Computed values

At the r2SCAN+rVV10 level, orthorhombic cesium zirconium selenide (Cs₂ZrSe₃) (Cmcm) shows a magnetic moment of 0.0 μ_B/atom.
According to rev-vdW-DF2, triclinic C₂ONCl (P-1) has a magnetic moment of 0.0 μ_B/atom.
According to r2SCAN, tetragonal Mn-Fe-Al compound MnFeAl₄ (P4/mmm) has a magnetic moment of 0.0 μ_B/atom.
At the r2SCAN level, Mn2CoIn (Imm2) shows a magnetic moment of 0.0 μ_B/atom. Experimentally, Mn2CoIn (F-43m) has a saturation moment per atom of 0.475 μB (polycrystal, 5 K, SQUID).